{"compound": "C30H24O4P2", "space_group": "P-1, No. 2", "method": "r2SCAN+rVV10", "formation enthalpy [eV per atom]": -0.16}
{"compound": "Rb6HBr3F2", "space_group": "C2/m, No. 12", "method": "r2SCAN+rVV10", "electron effective mass along a direction 4° from [101] [m0]": 0.93, "conduction-band effective mass normal to that direction [m0]": 0.99}
{"compound": "Cu3Au-type Ir3Hf", "method": "r²SCAN", "shear modulus μ [GPa]": 168, "E-modulus [GPa]": 425, "Poisson's ratio (μ)": 0.26, "theoretical density [g cm⁻³]": 20.5, "bulk modulus under hydrostatic loading [GPa]": 301, "AU": 0.63, "observed": "bulk modulus 279 GPa (powder, high-pressure X-ray diffraction)"}
{"compound": "FeKB4O6F3", "space_group": "P21/c, No. 14", "method": "r2SCAN+U", "me* [m0]": 41.00}